monoclinic In$_3$Ge$_2$Bi$_2$ [C2/m, #12]; OFR2; atomic volume 26.9 Å³ per atom
monoclinic HPbSeCl [C2/m, #12], (001)-plane biaxial strain: +3%; rVV10; atomic volume 25.1 Å³ per atom
MnFePd [I4mm]; PBEsol (remark: not the ground state); atomic volume 13.3 Å³ per atom
cubic KPd$_2$H (potassium palladium hydride) [Fd$\bar{3}$m, #227]; mBEEF; atomic volume 17.3 Å³ per atom
BaMg2SeS2 [Immm], +3% uniaxial strain along [001]; optB88-vdW; atomic volume 25.3 Å³ per atom
InSb [I4/m]; HISS; atomic volume 27.5 Å³ per atom [measured: InSb (F-43m): volume 34.12 Å³/atom (diffraction)]
trigonal Sr$_3$ZrAl$_2$O$_9$ (strontium zirconium aluminum oxide) [P$\bar{3}$m1, #164]; MS-B86bl; atomic volume 12.3 Å³ per atom
LaAgSi [I41md], +2.4% biaxial strain in the (001) plane; r2SCAN+SOC; atomic volume 24.5 Å³ per atom
monoclinic ordered NbAs$_{0.75}$P$_{0.25}$ [C2, #5]; r2SCAN; atomic volume 17.2 Å³ per atom
monoclinic Ba$_2$Ca$_2$AgAu$_3$Bi$_4$ [Cm, #8]; PBEsol; atomic volume 28.3 Å³ per atom
orthorhombic intermetallic NbCuNi$_6$ [Cmmm, #65], pressurized to 2 GPa; PBEsol; atomic volume 11.2 Å³ per atom
tetragonal ZnAl$_2$Te$_4$ (zinc aluminum telluride) [I$\bar{4}$, #82]; LDA; atomic volume 28.8 Å³ per atom